Simulation summary

Formula & Space group & System & Theory & Result & experiment \\
\hline
Ba6 F1 O5 & C2/m, No. 12 & - & SevenNet-0 (machine-learned potential) & formation energy -2.64 eV per atom & - \\
Cs1 Pr1 S2(11-20) surface & R-3m, No. 166 & 4.2 Å thick layer & PET-OMat-S (machine-learned potential) & surface energy 0.36 J/m² & - \\
Hg1 La1 Pd4 & F-43m, No. 216 & - & r2SCAN & volume 18.8 Å³ per atom & - \\
YCuS2 & P3m1 & (11-20) surface, 7.7 Å film & PBEsol & surface energy 0.74 J/m² & - \\
K1 Na2 P1(010) surface & Pmmn, No. 59 & 16.0 Å thick layer & r2SCAN & ionization energy 2.64 eV & - \\
gamma-TaNO & - & - & r2SCAN & volume 13.5 Å³ per atom & volume = 13.51 Å³/atom (diffraction) \\
Ca1 Ga1 Rh2 Si1 & P4/nmm, No. 129 & - & PBEsol & volume 16.9 Å³ per atom & - \\
MgHg3S3Se & R3m & (11-20) surface, 8.3 Å film & PET-MAD-S 1.6 (machine-learned potential) & surface energy 0.29 J/m² & - \\